Relaxed structures from a DFT study of W on La's site in LaAlO3 (R-3c)

They can include metastable forms and reference structures, such as a clean host or a free molecule. Learned potentials proposed many of the starting structures, and made any amorphous part.

A periodic cell (40 Al, 39 La, 120 O and 1 W atoms, charge -1, atomic moments summing to 1.8 μB), relaxed in r2SCAN:
200
Lattice="-2.6844 -4.6495 13.1107 8.0532 7.7492 8.7405 -13.4219 1.5498 4.3702" pbc="T T T"
O 1.533 2.471 3.143
O -2.696 -0.034 3.333
O -1.169 2.026 3.353
W -0.62 -0.082 3.962
Al -13.416 1.544 4.394
Al -8.049 1.545 4.362
Al -2.755 1.63 4.37
O 1.099 0.766 5.236
O -2.669 3.197 5.35
O -9.489 0.851 5.351
O -4.16 0.941 5.383
La 0.007 3.078 5.431
La -5.396 3.127 5.469
O 2.647 3.061 5.471
O -6.827 0.708 5.566
O -1.459 0.867 5.66
Al -5.363 0.007 6.547
Al -10.76 0.014 6.55
Al 0.038 0.008 6.646
Al 2.676 4.639 6.552
O -9.242 -0.725 7.519
O -3.889 -0.687 7.537
O -1.211 3.909 7.507
O 4.158 3.939 7.538
O -6.576 3.959 7.532
O -10.602 1.528 7.634
La -8.071 1.546 7.633
La 5.384 6.198 7.622
O -6.568 -0.914 7.708
O -5.401 1.524 7.687
O 0.072 1.529 7.698
La -2.704 1.56 7.683
O -3.895 3.745 7.703
O 2.67 6.18 7.663
O -1.186 -0.851 7.756
O -9.249 3.791 7.764
O 1.481 3.789 7.751
Al -2.678 -1.541 8.735
Al -10.79 3.057 8.691
Al -5.377 3.101 8.736
Al 0.014 3.104 8.738
O 6.529 7.062 9.642
O -4.161 -2.217 9.728
O -1.469 2.43 9.739
O -6.86 2.455 9.748
O 1.219 7.078 9.736
O -13.442 0.013 9.816
La -10.766 0.024 9.756
O -8.006 0.028 9.783
La -5.375 -0.005 9.826
O -2.658 0.028 9.802
La -8.072 4.641 9.817
O -5.318 4.671 9.789
La -2.683 4.66 9.83
O 0.01 4.677 9.785
La 2.695 4.657 9.827
O -1.47 -2.389 9.926
La 0.005 0.007 9.867
O -4.162 2.246 9.936
O -1.463 6.913 9.931
O -9.577 2.241 9.961
O 1.215 2.275 9.967
O 3.895 6.902 9.957
Al -8.063 1.543 10.916
Al -2.687 1.548 10.93
Al 2.682 1.546 10.926
Al -5.368 6.197 10.914
Al 0.003 6.197 10.911
Al 5.397 6.195 10.89
O -3.893 -3.801 11.876
O -11.918 0.833 11.877
O -6.57 0.858 11.896
O -1.205 0.857 11.909
O -3.886 5.504 11.897
O 1.488 5.479 11.883
La -8.052 -1.562 12.008
O -5.402 -1.572 12.038
La -2.677 -1.564 12.017
La -10.704 3.117 12.036
O -8.099 3.074 12.04
La -5.369 3.105 12.019
O -2.72 3.079 12.034
La 0.006 3.104 12.028
O -5.417 7.729 12.006
O 0.009 7.72 12.032
La 2.67 7.745 12.014
La -2.689 7.755 12.028
O -10.781 -1.595 12.066
O -0.05 -1.58 12.05
O -9.246 0.638 12.1
O 1.474 0.634 12.083
O -3.889 0.651 12.106
O 2.653 3.059 12.066
O -6.575 5.3 12.081
O -1.203 5.304 12.084
O 4.19 5.274 12.068
Al -10.733 -0.007 13.098
Al -5.371 -0.011 13.107
Al -0.002 -0.015 13.118
Al -8.033 4.65 13.106
Al -2.682 4.646 13.104
Al 2.696 4.649 13.102
O -2.628 -3.015 14.044
O -12.216 -0.639 14.123
O -6.859 -0.645 14.107
O -1.49 -0.618 14.137
O -10.704 1.583 14.148
O -9.524 3.996 14.126
O -4.157 3.991 14.11
O 1.216 4.01 14.127
O 2.725 6.245 14.134
O -8.035 -3.078 14.157
La -5.306 -3.135 14.203
La -8.057 1.54 14.186
La -2.686 1.532 14.2
La 2.683 1.546 14.198
O -5.325 1.563 14.171
O 0.071 1.573 14.157
O -7.985 6.201 14.187
O -2.624 6.196 14.17
La -0.011 6.216 14.2
La 5.371 6.186 14.192
La -5.331 6.283 14.207
O -4.065 8.41 14.166
O -4.183 -0.878 14.345
O -9.536 -0.845 14.318
O -6.847 3.765 14.285
O -1.465 3.775 14.29
O 3.889 3.8 14.312
Al -13.423 -1.551 15.287
Al -8.05 -1.552 15.279
Al -2.674 -1.628 15.302
Al -5.369 3.115 15.272
Al 0.005 3.091 15.286
O -6.568 -2.257 16.235
O -6.479 7.187 16.248
O -11.941 -2.264 16.257
O -9.266 2.389 16.267
O -3.908 2.396 16.274
O 1.474 2.405 16.279
O -14.637 -2.456 16.407
La -10.751 -0.019 16.39
O -8.072 -0.026 16.418
La -5.378 0.043 16.368
La 0.002 -0.025 16.372
O -1.223 2.165 16.432
La -8.06 4.618 16.37
La -2.663 4.644 16.367
O -0.051 4.602 16.428
La 2.695 4.645 16.375
O 5.374 4.635 16.403
O -5.426 4.652 16.378
O -9.255 -2.436 16.467
O -2.785 -0.076 16.452
O -6.587 2.224 16.459
O -3.835 6.79 16.462
Al -5.351 6.199 17.444
Al -8.062 1.549 17.476
Al -2.692 1.541 17.476
Al 2.684 1.545 17.465
Al -0.001 6.194 17.472
O -6.845 5.507 18.433
O -10.709 -1.538 18.545
O 1.206 0.845 18.47
O -9.535 0.873 18.475
O -4.159 0.934 18.514
O -8.048 3.118 18.533
O -2.629 3.136 18.51
O 2.704 3.104 18.539
O -1.474 5.56 18.498
La -13.493 -1.62 18.607
La -5.372 3.118 18.558
La -0.004 3.085 18.561
O -12.222 0.681 18.676
O -6.851 0.735 18.69
O -1.475 0.704 18.678
O 1.209 5.343 18.674
O -4.172 5.358 18.678
Al -8.051 4.651 19.648
Al -2.681 4.654 19.65
Al -10.754 -0.004 19.659
Al -5.369 0.012 19.651
Al 2.684 4.644 19.659
O -6.572 3.937 20.618
O -1.208 3.939 20.633
La -2.681 1.542 20.744
O -10.762 1.545 20.754
O -5.399 1.508 20.806
La -8.055 1.561 20.758
O -3.894 3.737 20.804
O -9.26 3.777 20.836
O 1.477 3.759 20.833
La -5.369 6.188 20.764
Al -5.362 3.096 21.839
Al 0.01 3.1 21.841
O -6.839 2.447 22.851
La -2.681 4.642 22.927
O -5.32 4.689 22.866
O -9.528 2.231 23.02
La -8.047 4.655 22.955

A periodic cell (40 Al, 40 La and 120 O atoms), relaxed in r2SCAN:
200
Lattice="-2.6844 -4.6495 13.1107 8.0532 7.7492 8.7405 -13.4219 1.5498 4.3702" pbc="T T T"
Al 0.001 0.002 0.001
O 1.464 2.433 3.205
La -5.368 0.001 3.276
O -2.779 -0.02 3.308
La 0.005 -0.001 3.279
O -1.221 2.185 3.325
Al -8.052 1.551 4.371
Al -2.685 1.551 4.37
O -9.514 0.913 5.414
O -4.145 0.918 5.418
O 1.223 0.915 5.414
O -2.594 3.124 5.431
O 2.779 3.118 5.439
La -2.688 -1.546 5.461
O -6.829 0.683 5.542
O -1.462 0.678 5.54
La -5.371 3.103 5.463
La -0.003 3.103 5.46
Al -10.737 0.003 6.556
Al -5.368 0.001 6.555
Al 0.001 0.001 6.555
Al -2.684 4.65 6.555
Al 2.685 4.651 6.556
O -9.275 -0.67 7.575
O -3.907 -0.678 7.57
La -2.682 1.548 7.648
O -6.589 3.974 7.568
O -1.221 3.974 7.569
O 4.149 3.983 7.574
La 5.373 6.201 7.649
O -6.591 -0.914 7.693
O -1.222 -0.91 7.697
O -10.828 1.534 7.673
O -5.457 1.527 7.683
O -0.087 1.53 7.677
La -8.049 1.552 7.651
O -9.274 3.738 7.697
O -3.905 3.734 7.695
O 1.464 3.737 7.697
O 2.59 6.184 7.671
Al -8.051 -1.548 8.741
Al -2.684 -1.548 8.741
Al -10.736 3.101 8.741
Al -5.367 3.101 8.741
Al 0 3.101 8.74
O -4.144 -2.185 9.786
O -13.332 0.02 9.807
La -10.741 0.003 9.832
O -7.954 0.021 9.806
La -5.371 0.004 9.835
O -2.599 0.024 9.801
La -0.004 0.004 9.832
O -6.83 2.469 9.787
O -1.462 2.465 9.784
La -8.055 4.654 9.834
O -5.275 4.674 9.801
La -2.685 4.653 9.834
O 0.086 4.673 9.802
La 2.68 4.654 9.829
O 1.223 7.114 9.784
O 6.592 7.117 9.787
O -1.46 -2.417 9.912
O -9.516 2.22 9.906
O -4.146 2.229 9.912
O 1.221 2.228 9.912
O -1.463 6.88 9.913
O 3.906 6.872 9.906
Al -5.368 -3.097 10.926
Al -8.052 1.552 10.925
Al -2.684 1.552 10.925
Al 2.685 1.551 10.926
Al -5.368 6.201 10.925
Al 0.001 6.201 10.925
Al 5.369 6.201 10.926
O -3.906 -3.769 11.946
O -11.959 0.876 11.942
O -6.591 0.884 11.948
O -1.22 0.874 11.939
O -3.904 5.527 11.941
O 1.464 5.521 11.936
O -10.833 -1.57 12.047
La -8.047 -1.551 12.017
O -5.461 -1.565 12.042
La -13.42 -1.55 12.017
La -2.679 -1.548 12.022
La -10.734 3.098 12.02
O -8.152 3.083 12.045
La -5.364 3.1 12.019
O -2.771 3.081 12.048
La 0.004 3.1 12.02
O -5.461 7.73 12.048
La -2.68 7.747 12.019
O -0.087 -1.572 12.052
O -9.275 0.635 12.063
O -3.906 0.639 12.066
O 1.463 0.634 12.064
O 2.596 3.078 12.052
O -6.59 5.283 12.064
O -1.22 5.287 12.068
O 4.147 5.284 12.064
O -0.085 7.727 12.051
Al -10.738 0.001 13.11
Al -5.368 0.002 13.111
Al 0.001 0.001 13.111
Al -8.053 4.651 13.11
Al -2.682 4.651 13.111
Al 2.684 4.651 13.111
La -10.743 -3.097 14.202
O -7.961 -3.08 14.177
La -5.373 -3.095 14.203
O -2.588 -3.079 14.176
O -12.198 -0.631 14.16
O -6.829 -0.636 14.155
O -1.462 -0.631 14.157
O -10.646 1.573 14.172
La -8.056 1.551 14.201
O -5.273 1.568 14.181
La -2.686 1.554 14.203
O 0.092 1.575 14.17
La 2.683 1.554 14.202
O -9.515 4.019 14.157
O -4.147 4.014 14.153
O 1.222 4.018 14.156
O -7.957 6.22 14.176
La -5.372 6.202 14.202
O -2.593 6.221 14.177
La 0 6.203 14.205
O 2.774 6.226 14.167
O -9.515 -0.874 14.278
O -4.147 -0.879 14.276
O -6.833 3.769 14.277
O -1.463 3.774 14.28
O 3.907 3.782 14.283
O -4.146 8.423 14.278
Al -13.421 -1.548 15.296
Al -8.053 -1.549 15.295
Al -2.684 -1.548 15.295
Al -5.368 3.101 15.296
Al 0.001 3.102 15.296
O -11.961 -2.228 16.311
O -6.591 -2.224 16.312
O -9.273 2.424 16.309
O -3.904 2.433 16.314
O 1.465 2.427 16.311
O -6.59 7.08 16.314
O -14.645 -2.465 16.433
O -9.276 -2.459 16.437
La -10.734 -0.002 16.39
O -8.142 -0.019 16.417
La -5.367 -0.002 16.389
O -2.781 -0.017 16.415
La 0.007 0.001 16.39
O -6.589 2.188 16.438
O -1.221 2.183 16.435
La -8.05 4.648 16.388
O -5.46 4.634 16.413
La -2.677 4.65 16.389
O -0.093 4.631 16.418
La 2.69 4.649 16.391
O 5.285 4.628 16.42
O -3.906 6.838 16.438
Al -8.053 1.552 17.48
Al -2.684 1.552 17.481
Al 2.686 1.552 17.482
Al -5.369 6.201 17.48
O -10.651 -1.526 18.542
O -9.514 0.915 18.524
O -4.147 0.919 18.526
O 1.222 0.915 18.524
O -7.967 3.123 18.542
O -2.587 3.12 18.547
O 2.776 3.12 18.548
O -6.831 5.564 18.524
O -1.46 5.567 18.528
La -13.423 -1.545 18.575
O -1.464 0.669 18.646
La -5.373 3.103 18.57
La -0.003 3.103 18.572
O -4.147 5.322 18.646
O 1.225 5.322 18.645
O -12.2 0.68 18.653
O -6.832 0.678 18.652
Al -10.737 0.002 19.666
Al -8.052 4.651 19.666
Al -2.684 4.651 19.666
O -6.588 3.971 20.677
O -1.223 3.981 20.686
O -10.823 1.531 20.788
La -8.049 1.55 20.761
O -5.457 1.527 20.792
La -2.682 1.547 20.757
O -9.274 3.736 20.807
O -3.906 3.734 20.804
O 1.462 3.739 20.807
Al -5.369 3.102 21.851
Al -0.001 3.102 21.85
O -6.831 2.469 22.897
La -8.055 4.654 22.944
O -5.281 4.676 22.908
O -9.517 2.224 23.021

A periodic cell (16 Al, 15 La, 48 O and 1 W atoms, charge -2, atomic moments summing to 2.6 μB), relaxed in r2SCAN with forces of up to 0.17 eV/Å left:
80
Lattice="-5.3688 3.0997 8.7405 -5.3688 -3.0997 -8.7405 0 -6.1993 8.7405" pbc="T T T"
W -5.256 -2.615 -6.102
Al -5.379 -6.142 -4.365
Al -8.035 -1.581 -4.367
Al -2.696 -1.566 -4.346
O -5.366 -4.655 -3.248
O -6.786 -2.231 -3.115
O -3.975 -2.201 -3.11
Al -5.377 -3.1 -2.225
La -5.362 -6.136 -1.159
O -6.71 -3.964 -1.107
O -4.024 -3.926 -1.114
La -8.058 -1.55 -1.091
La -2.72 -1.559 -1.085
O -5.391 -1.629 -0.956
Al -2.687 -4.639 0.014
O -5.4 -7.504 0.786
O -8.088 -2.965 0.944
O -2.613 -2.951 0.943
La -5.382 -3.044 1.082
O -3.996 -0.667 1.13
O -6.76 -5.268 1.242
O -4.054 -5.22 1.226
O -9.435 -0.686 1.189
O -6.702 -0.682 1.165
O -1.276 -0.603 1.264
Al -5.391 -6.092 2.184
Al -8.066 -1.544 2.223
Al -2.663 -1.522 2.23
O -6.641 -7.173 3.199
O -4.06 -7.07 3.243
O -9.339 -2.507 3.239
O -4.051 -2.466 3.164
O -6.714 -2.448 3.195
La -8.084 -4.63 3.305
La -2.688 -4.637 3.292
O -1.416 -2.496 3.257
La -5.37 0.019 3.273
O -7.923 -0.095 3.432
O -5.411 -4.765 3.492
O -2.873 -0.109 3.451
Al -5.38 -3.079 4.386
O -7.984 -6.083 5.294
O -2.712 -6.079 5.307
O -5.367 -1.402 5.28
La -5.379 -6.286 5.448
La -8.135 -1.505 5.434
La -2.62 -1.51 5.436
O -9.398 -3.818 5.527
O -4.019 -3.713 5.549
O -1.347 -3.801 5.553
O -6.725 -3.699 5.582
O -6.718 0.912 5.576
O -4.058 0.954 5.563
Al -8.054 -4.642 6.569
Al -2.705 -4.641 6.56
Al -5.377 0 6.559
O -9.415 -5.595 7.532
O -6.717 -0.927 7.55
O -4.015 -0.89 7.538
O -1.384 -5.589 7.564
O -6.728 -5.51 7.589
O -4.055 -5.513 7.553
La -5.387 -3.084 7.648
O -8.132 -3.209 7.827
O -2.67 -3.216 7.837
O -5.41 1.407 7.844
Al -5.378 -6.173 8.734
Al -2.707 -1.534 8.754
O -5.335 -4.538 9.706
La -8.125 -4.688 9.898
La -2.682 -4.648 9.858
O -6.739 -2.218 9.92
O -4.066 -2.175 9.896
La -5.382 0.065 9.924
Al -5.381 -3.078 10.919
O -3.99 -3.919 11.941
O -6.696 -3.964 11.976
O -5.39 -1.634 12.159
La -5.378 -3.089 14.167
Al -5.393 -3.112 17.399

A periodic cell (40 Al, 39 La, 120 O and 1 W atoms, charge -2, atomic moments summing to 2.6 μB), relaxed in r2SCAN:
200
Lattice="-2.6844 -4.6495 13.1107 8.0532 7.7492 8.7405 -13.4219 1.5498 4.3702" pbc="T T T"
W 0.121 0.443 2.633
O -1.255 2.085 3.191
O 1.325 2.244 3.232
O -2.92 -0.11 3.407
Al -8.062 1.532 4.368
Al -2.663 1.498 4.356
O -2.57 3.177 5.307
O 2.744 3.179 5.317
La -2.59 -1.529 5.409
La 0.002 2.982 5.427
O -6.759 0.748 5.512
O -12.136 0.79 5.541
O -9.427 0.874 5.499
O -4.093 0.956 5.521
La -5.371 3.076 5.456
O -1.446 0.784 5.607
O 1.38 0.906 5.622
Al -5.361 -0.019 6.544
Al -0.002 -0.026 6.515
Al -2.68 4.63 6.543
Al 2.664 4.623 6.546
O -6.659 -0.962 7.582
O -1.305 -0.927 7.629
O -3.979 -0.788 7.576
La -8.067 1.538 7.633
La -2.681 1.524 7.638
O -9.355 3.736 7.612
O -3.977 3.685 7.576
O 1.388 3.695 7.59
O 4.069 3.836 7.567
O -6.663 3.854 7.58
O -1.292 3.867 7.576
La 5.339 6.174 7.623
O -10.619 1.436 7.785
O -5.461 1.447 7.77
O -0.092 1.457 7.766
O 2.599 6.094 7.761
Al -2.695 -1.562 8.719
Al -5.372 3.087 8.734
Al -0.002 3.084 8.727
Al -10.74 3.051 8.755
O -7.977 0.09 9.684
O -2.619 0.071 9.725
O -5.281 4.736 9.691
O 0.09 4.713 9.713
La -10.833 0.025 9.79
La -5.386 -0.003 9.819
La -0.004 -0.016 9.807
La -8.068 4.627 9.822
La -2.694 4.638 9.828
La 2.688 4.643 9.834
O -6.765 -2.294 9.909
O -1.402 -2.347 9.879
O -4.083 -2.185 9.875
O -13.354 -0.058 9.889
O -4.081 2.337 9.904
O 1.284 2.307 9.895
O -9.411 2.374 9.929
O -6.749 2.484 9.9
O -1.398 2.478 9.884
O -1.395 6.95 9.886
O 4.019 6.988 9.855
O 1.306 7.11 9.882
O 6.756 7.152 9.977
Al -8.06 1.535 10.923
Al -2.695 1.549 10.921
Al -5.376 6.187 10.928
Al -0.001 6.181 10.917
Al 5.391 6.205 10.953
La -2.69 -1.518 11.946
O -6.671 0.725 11.926
O -6.675 5.235 11.933
O 4.032 5.231 11.912
O -3.98 5.394 11.929
La -8.069 -1.557 12.005
O -9.356 0.594 11.955
O -3.994 0.623 11.968
O 1.379 0.58 11.953
O -12.044 0.763 12.006
O -1.308 0.76 11.95
La -10.739 3.076 12.025
La -5.381 3.104 12.017
La -0.006 3.087 12.006
O -1.301 5.254 11.961
O 1.375 5.405 11.957
La -2.676 7.728 12.011
La 2.679 7.726 12.017
O -10.844 -1.659 12.148
O -0.131 -1.652 12.137
O -2.767 3.01 12.138
O 2.559 2.993 12.139
O -0.095 7.655 12.11
O -5.428 -1.663 12.154
O -8.121 2.986 12.172
O -5.472 7.625 12.159
Al -10.743 -0.016 13.112
Al -5.386 -0.003 13.109
Al -0.016 -0.019 13.106
Al -8.047 4.648 13.113
Al 2.682 4.638 13.104
Al -2.702 4.651 13.109
O -2.684 -2.883 13.884
O -7.959 6.316 14.04
O -7.972 -3.028 14.078
O -10.632 1.622 14.095
O 0.084 1.641 14.053
O -5.331 1.653 14.061
O -2.629 6.283 14.068
O 2.793 6.267 14.074
La -5.369 -3.118 14.217
O -6.784 -0.613 14.242
La -8.066 1.544 14.212
La 2.672 1.532 14.194
La -2.701 1.573 14.197
O 3.972 3.848 14.242
La -0.017 6.199 14.198
O -9.461 -0.792 14.267
O -4.115 -0.699 14.317
O -12.131 -0.619 14.281
O -1.402 -0.574 14.296
O -6.77 3.905 14.287
O -1.397 3.886 14.274
O -9.446 4.048 14.272
O -4.081 4.025 14.25
O 1.291 4.036 14.267
La -5.376 6.257 14.284
Al -13.432 -1.569 15.297
Al -8.059 -1.561 15.288
Al -2.719 -1.474 15.267
Al -10.745 3.085 15.299
Al -5.378 3.104 15.29
Al -0.004 3.083 15.29
Al -2.685 7.733 15.323
O -14.741 -2.54 16.282
O -9.348 -2.497 16.333
O -12.039 -2.349 16.324
O -6.643 -2.319 16.31
O -1.303 2.127 16.315
O -6.673 2.155 16.337
O -9.359 2.308 16.332
O -3.983 2.286 16.303
O 1.379 2.268 16.296
O -6.754 6.826 16.348
O -1.279 6.895 16.289
La -10.766 -0.032 16.399
La -5.398 0.005 16.399
La 0.008 -0.021 16.383
La -8.046 4.647 16.399
La -2.691 4.631 16.396
La 2.687 4.646 16.355
O -3.931 6.74 16.357
O -8.155 -0.092 16.497
O -2.789 -0.117 16.54
O -5.434 4.541 16.512
O -0.071 4.523 16.531
O 5.269 4.555 16.486
Al -8.069 1.533 17.481
Al -2.693 1.523 17.483
Al 2.676 1.539 17.466
Al -5.372 6.222 17.477
Al -0.012 6.187 17.48
O -2.585 3.164 18.443
O 2.727 3.186 18.408
O -10.641 -1.496 18.469
O -7.974 3.144 18.472
La -13.499 -1.618 18.634
O -6.776 0.745 18.631
O -12.136 0.785 18.639
O -1.398 0.775 18.64
O -9.459 0.915 18.622
O 1.29 0.917 18.625
O -4.097 0.956 18.631
La -5.377 3.116 18.573
La -0.012 3.084 18.568
O -4.078 5.377 18.634
O -6.761 5.517 18.629
O -1.398 5.582 18.634
Al -10.751 -0.02 19.662
Al -8.062 4.634 19.653
Al -2.691 4.635 19.661
Al 2.667 4.633 19.652
O 4.026 3.77 20.645
La -8.06 1.532 20.745
La -2.688 1.519 20.738
O -9.355 3.705 20.696
O -3.981 3.674 20.694
O 1.36 3.706 20.67
O -1.306 3.848 20.692
O -6.676 3.854 20.708
La -5.372 6.202 20.734
O -5.484 1.445 20.879
O -10.811 1.453 20.876
Al -5.373 3.086 21.849
Al 0 3.089 21.841
O -5.259 4.712 22.825
La -8.064 4.634 22.903
La -2.693 4.632 22.943
O -9.447 2.343 23.007
O -6.765 2.486 23.008
Al -8.075 4.629 26.124

A periodic cell (16 Al, 15 La, 48 O and 1 W atoms, charge +2, atomic moments summing to 0.9 μB), relaxed in r2SCAN with forces of up to 0.11 eV/Å left:
80
Lattice="-5.3688 3.0997 8.7405 -5.3688 -3.0997 -8.7405 0 -6.1993 8.7405" pbc="T T T"
W -5.354 -3.054 -4.826
O -5.12 -4.461 -3.393
O -4.283 -2.116 -3.401
O -6.823 -2.618 -3.293
Al -5.397 -3.086 -2.026
La -5.357 -6.245 -1.085
O -6.579 -4.094 -1.051
O -3.899 -3.662 -1.121
La -8.11 -1.538 -1.072
O -5.591 -1.546 -1.063
La -2.646 -1.508 -1.066
Al -5.37 -9.29 -0.002
Al -8.048 -4.666 0.021
Al -2.673 -4.619 0.009
O -5.144 -7.662 0.925
O -9.441 -0.98 0.923
O -1.501 -0.595 0.95
O -4.136 -5.19 1.048
O -7.837 -3.104 1.063
La -5.373 -3.069 1.139
O -4.137 -0.932 1.084
O -6.836 -5.658 1.238
O -2.447 -3.071 1.179
O -6.833 -0.567 1.204
Al -5.264 -6.219 2.119
Al -8.152 -1.57 2.157
Al -2.639 -1.458 2.176
O -3.831 -6.737 3.18
La -8.061 -4.629 3.247
La -2.693 -4.648 3.244
O -9.286 -2.597 3.217
O -6.257 -7.697 3.347
O -5.548 -4.727 3.322
O -3.899 -2.469 3.303
O -6.664 -2.148 3.301
O -1.018 -1.749 3.301
O -8.778 -0.063 3.311
La -5.36 -0.004 3.255
O -2.972 0.021 3.26
Al -2.71 -7.688 4.335
Al -10.703 -3.087 4.315
Al -5.373 -3.097 4.38
Al -2.757 1.48 4.388
O -7.81 -6.238 5.36
O -2.552 -6.185 5.444
O -1.427 -3.619 5.391
O -6.912 0.585 5.398
La -5.371 -6.078 5.527
O -9.489 -3.958 5.469
O -4.103 -3.968 5.49
O -6.774 -3.76 5.475
La -7.976 -1.605 5.5
La -2.776 -1.593 5.492
O -5.255 -1.542 5.466
O -4.15 0.934 5.463
Al -8.053 -4.653 6.54
Al -2.68 -4.625 6.546
Al -5.4 0.006 6.545
O -9.32 -5.59 7.546
O -3.955 -5.566 7.64
O -6.648 -5.301 7.646
O -1.242 -5.267 7.557
O -8.211 -3.093 7.647
O -3.936 -0.639 7.626
O -5.571 1.558 7.58
La -5.369 -3.086 7.701
O -2.827 -3.109 7.674
O -6.63 -0.905 7.656
Al -5.393 -6.189 8.762
La -2.694 -4.68 9.801
La -8.07 -4.649 9.794
O -5.191 -4.629 9.807
O -6.816 -2.48 9.832
O -4.135 -2.15 9.819
La -5.353 0.041 9.812
Al -5.372 -3.097 10.905
O -6.619 -4.101 11.999
O -3.863 -3.709 11.979
O -5.597 -1.538 12.013
La -5.388 -3.084 14.206

A periodic cell (16 Al, 15 La, 48 O and 1 W atoms, charge +3), relaxed in HSE06:
80
Lattice="-5.3688 3.0997 8.7405 -5.3688 -3.0997 -8.7405 0 -6.1993 8.7405" pbc="T T T"
O -4.732 -3.29 -6.363
W -5.786 -3.189 -5.003
O -4.391 -2.377 -3.758
O -5.479 -4.503 -3.484
O -6.853 -2.423 -3.159
Al -5.385 -3.098 -2.131
O -3.883 -3.832 -1.328
La -5.359 -6.185 -1.098
La -8.046 -1.583 -1.107
O -5.267 -1.569 -1.109
La -2.674 -1.52 -1.085
O -6.565 -3.951 -0.963
Al -5.369 0 -0.002
O -5.47 -7.586 0.811
O -1.562 -0.625 0.86
O -4.166 -5.265 0.954
O -8.241 -2.955 1.029
O -6.951 -0.724 0.95
La -5.302 -3.131 1.088
O -2.652 -3.066 1.057
O -6.863 -5.414 1.327
O -4.179 -0.807 1.279
Al -5.289 -6.269 2.14
Al -2.658 -1.55 2.131
Al -7.889 -1.625 2.324
O -3.72 -6.9 2.971
O -6.459 -2.424 3.073
O -1.042 -2.008 3.145
La -2.691 -4.724 3.251
La -8.03 -4.63 3.296
La -5.347 0.006 3.284
O -6.338 -7.459 3.391
O -5.316 -4.82 3.393
O -9.112 -2.476 3.445
O -3.803 -2.446 3.383
O -7.719 -0.097 3.36
O -2.422 -0.075 3.383
Al -10.681 -3.117 4.339
Al -5.339 -3.145 4.368
Al -2.717 1.559 4.414
O -1.486 -3.772 5.277
O -8.03 -6.166 5.372
O -2.857 -6.23 5.384
O -6.829 -3.781 5.375
O -5.409 -1.5 5.375
O -4.166 0.873 5.37
La -5.351 -6.177 5.475
La -2.799 -1.674 5.529
La -7.972 -1.552 5.477
O -9.553 -3.904 5.642
O -4.154 -3.875 5.632
O -6.883 0.801 5.683
Al -2.697 -4.669 6.52
Al -8.038 -4.658 6.565
Al -5.372 -0.004 6.577
O -1.218 -5.446 7.339
O -6.57 -5.412 7.501
O -3.903 -0.79 7.502
O -8.024 -3.152 7.702
La -5.391 -3.129 7.667
O -2.582 -3.142 7.691
O -6.57 -0.884 7.739
O -9.237 -5.614 7.827
O -3.888 -5.489 7.763
O -5.227 1.495 7.87
Al -0.145 -6.096 8.633
Al -8.035 -1.558 8.722
Al -2.69 -1.551 8.759
O -4.151 -2.27 9.716
La -8.008 -4.64 9.799
O -5.422 -4.643 9.804
La -2.687 -4.606 9.782
La -5.381 -0.082 9.812
O -6.822 -2.362 9.957
Al -5.347 -3.111 10.911
O -3.799 -3.884 11.854
O -5.318 -1.539 12.014
O -6.493 -3.933 12.164
Al -8.045 -4.679 13.009
La -5.373 -3.091 14.143

A periodic cell (16 Al, 15 La, 48 O and 1 W atoms, charge +2, net moment 1 μB), relaxed in HSE06:
80
Lattice="-5.3688 3.0997 8.7405 -5.3688 -3.0997 -8.7405 0 -6.1993 8.7405" pbc="T T T"
W -5.917 -3.408 -5.012
O -4.37 -2.508 -3.79
O -5.593 -4.615 -3.308
O -6.801 -2.487 -3.278
Al -5.4 -3.118 -2.142
O -3.936 -3.834 -1.27
O -5.258 -1.528 -1.214
La -5.337 -6.203 -1.066
La -2.69 -1.545 -1.079
La -8.075 -1.524 -1.049
O -6.648 -3.858 -0.923
Al -2.68 -4.627 0.003
Al -5.351 0 0.002
O -5.212 -7.57 0.863
O -9.17 -0.676 0.894
O -2.543 -2.968 1.036
O -4.126 -5.175 1.066
O -6.57 -0.937 1.071
O -3.877 -0.67 1.098
O -8.196 -3.119 1.218
La -5.444 -3.124 1.16
O -6.824 -5.499 1.277
O -1.024 -0.573 1.638
Al -5.3 -6.276 2.183
Al -2.724 -1.57 2.223
Al -8.093 -1.445 2.184
O -3.779 -6.805 3.1
O -4.119 -2.408 3.192
O -7.764 0.088 3.174
O -6.394 -7.544 3.296
La -2.71 -4.691 3.28
La -8.058 -4.644 3.291
O -6.872 -2.407 3.336
O -9.721 -1.765 3.294
La -5.392 0.027 3.263
O -5.481 -4.786 3.395
O -1.413 -2.234 3.431
O -2.641 -0.126 3.471
Al -5.419 -3.123 4.4
Al -0.036 -3.117 4.409
Al -2.726 1.54 4.407
O -7.921 -6.172 5.337
O -9.334 -3.717 5.397
La -8.035 -1.515 5.433
O -5.363 -1.487 5.396
O -2.842 -6.294 5.522
La -5.368 -6.205 5.464
O -1.316 -4.012 5.486
O -4.012 -3.842 5.471
O -4.15 0.917 5.489
O -6.683 -3.823 5.575
La -2.838 -1.642 5.596
O -6.9 0.75 5.589
Al -8.051 -4.64 6.546
Al -2.72 -4.682 6.599
Al -5.419 -0.001 6.595
O -9.467 -5.479 7.445
O -3.976 -0.742 7.612
O -6.764 -5.493 7.668
O -4.085 -5.342 7.677
O -8.113 -3.152 7.739
La -5.427 -3.135 7.703
O -2.61 -3.096 7.664
O -6.651 -0.903 7.672
O -1.433 -5.544 7.768
O -5.492 1.505 7.811
Al -10.669 -6.155 8.827
Al -2.716 -1.563 8.798
La -8.033 -4.645 9.825
La -2.64 -4.633 9.831
O -4.116 -2.348 9.75
La -5.356 0.02 9.84
O -5.454 -4.669 9.877
O -6.795 -2.322 9.943
Al -5.354 -3.083 10.937
O -3.855 -3.882 11.91
O -5.256 -1.419 11.963
O -6.542 -3.797 12.199
Al -8.093 -4.666 13.021
La -5.441 -3.126 14.274
